First-principles data

1. gallium aluminum bismuth antimonide (GaAlBiSb) in Cc: HISS V/N 30.0 Å³/atom
2. 3R-Lu₂CCl₂, at p = 4.5 GPa: LDA computed energy gap 0.55 eV
3. Ga₄MgP₄S in R3m: RS-DDH computed energy gap 2.09 eV
4. PtHf₂S₃Se₃ in P3m1: vdW-DF3-opt2 E_form -1.13 eV per atom
5. hafnium vanadium bromide (HfVBr₆) in P-31m: HSE06+D3(BJ) C44 4.17 GPa, largest atomic spin magnetic moment 2.596 μB, Hill-averaged Poisson ratio 0.262
6. BaCu2GeS3Se in P1, -2% biaxial strain in the (100) plane: PBEsol V/N 21.7 Å³/atom
7. Sr-Mg-Ag compound SrMgAg₅ in I-4m2, +1.5% [001] uniaxial strain: HSE06 V/N 21.5 Å³/atom
8. chalcopyrite InAgTe₂: r²SCANh V/N 33.9 Å³/atom; vs observed: volume = 33.02 Å³/atom (diffraction)
9. BaGeN2 in P4/nmm: HSE06 computed energy gap 0.00 eV
10. cadmium lead telluride (Cd₄PbTe₅) in R3m: r²SCAN E_form -0.50 eV per atom
11. lithium sulfide (LiS₂) in P2₁/c: PET-MAD-S 1.6 (machine-learned potential) V/N 20.0 Å³/atom
12. Zr₃S₅Te in P3m1, +3% [11-20] uniaxial strain: LDA electronic density of states near the Fermi level (within about 0.2 eV) 0.217 states/eV per atom, total energy per atom referenced to zero strain 6.515 meV/atom, uniaxial stress (+ tensile, − compressive) 3.207 GPa